Task: estimate the PBEsol result for rocksalt magnesium selenide in Fm$\bar{3}$m, cubic (-1.5% uniaxial strain along [110]).
Answer: bulk elastic modulus 67 GPa
Experimentally, MgSe (Fm-3m) has a bulk modulus of 62.8 GPa (powder, energy-dispersive X-ray diffraction under pressure).

Task: estimate the PET-OMAD-S (machine-learned potential) result for rhombohedral Al$_{2}$PSb in R3m, rhombohedral.
Answer: bulk elastic modulus 64 GPa

Q: What does PET-MAD-S 1.6 (machine-learned potential) give for cubic AuAgIn in F$\bar{4}$3m, cubic?
A: The bulk elastic modulus is 77 GPa.

Task: estimate the PBEsol result for trigonal CdAg$_{2}$S$_{2}$ in P$\bar{3}$m1, trigonal.
Answer: bulk elastic modulus 82 GPa

Q: What does PBEsol give for cubic Ag$_{3}$Pb in Pm$\bar{3}$m, cubic?
A: The bulk elastic modulus is 87 GPa.

Q: What does PBEsol give for ZnO (zinc(II) oxide)?
A: The bulk elastic modulus is 147 GPa.
In the lab, it shows a bulk modulus of 143 GPa (hexagonal, 293 K, polycrystal average from single-crystal data).

Q: What does PBEsol give for L10 AuCu in P4/mmm, tetragonal?
A: The bulk elastic modulus is 171 GPa.
Measurements on AuCu (alloy, Fm-3m) find a bulk modulus of 163 GPa ((C11+2C12)/3 from measured elastic constants).

Task: estimate the PBEsol result for fluorite-type barium fluoride.
Answer: bulk elastic modulus 63 GPa
When it is measured, the bulk modulus is 58.4 GPa (single crystal, 298 K, from single-crystal elastic constants).

Q: What does PBEsol give for cubic V$_{3}$Co in Pm$\bar{3}$n, cubic?
A: The bulk elastic modulus is 231 GPa.

Task: estimate the PBEsol result for Mg2Si in Fm-3m (+1% uniaxial strain along [111]).
Answer: bulk elastic modulus 55 GPa
Measurements on unstrained Mg2Si (Fm-3m) find a bulk modulus of 55 GPa (Voigt average from measured stiffnesses).

Q: What does PBEsol give for cubic Ag$_{3}$OI in Pm$\bar{3}$m, cubic?
A: The bulk elastic modulus is 79 GPa.

Q: What does PET-MAD-S 1.6 (machine-learned potential) give for tetragonal NbW$_{3}$ in P4/mmm, tetragonal?
A: The bulk elastic modulus is 201 GPa.

Task: estimate the PBEsol result for cubic K$_{2}$S (potassium sulphide) in Fm$\bar{3}$m, cubic.
Answer: bulk elastic modulus 21 GPa

Task: estimate the LDA result for B2 ScCd in Pm-3m.
Answer: bulk elastic modulus 85 GPa

Q: What does PET-MAD-S 1.6 (machine-learned potential) give for hexagonal HfVNb$_{2}$N$_{4}$ in P$\bar{6}$m2, hexagonal?
A: The bulk elastic modulus is 260 GPa.

Q: What does Stillinger-Weber (force field) give for trigonal CdHgSSe in P3m1, trigonal?
A: The bulk elastic modulus is 59 GPa.

Task: estimate the PBE result for BN in F-43m.
Answer: bulk elastic modulus 371 GPa
Experiment gives it a bulk modulus of 400 GPa (cubic).

Task: estimate the PET-OMAD-S (machine-learned potential) result for tetragonal LiNiH$_{2}$ in P4/mmm, tetragonal.
Answer: bulk elastic modulus 131 GPa

Q: What does PBEsol give for tetragonal MgZnO$_{2}$ in P$\bar{4}$m2, tetragonal (+1.6% biaxial strain in the (100) plane)?
A: The bulk elastic modulus is 123 GPa.

Q: What does PET-OMAD-S (machine-learned potential) give for tetragonal Ti$_{2}$CuAg in P4/mmm, tetragonal?
A: The bulk elastic modulus is 121 GPa.

Task: estimate the PET-OMAD-S (machine-learned potential) result for Pb4Te3Se in Pm-3m.
Answer: bulk elastic modulus 45 GPa

Q: What does PBEsol give for RuCuAl in I4mm?
A: The bulk elastic modulus is 189 GPa.

Q: What does PBEsol give for tetragonal YVO$_{4}$ (yttrium orthovanadate) in I4$_{1}$/amd, tetragonal?
A: The bulk elastic modulus is 138 GPa.
When it is measured, the bulk modulus is 138 GPa.

Task: estimate the PBEsol result for orthorhombic Al$_{3}$PAsSb in Imm2, orthorhombic.
Answer: bulk elastic modulus 69 GPa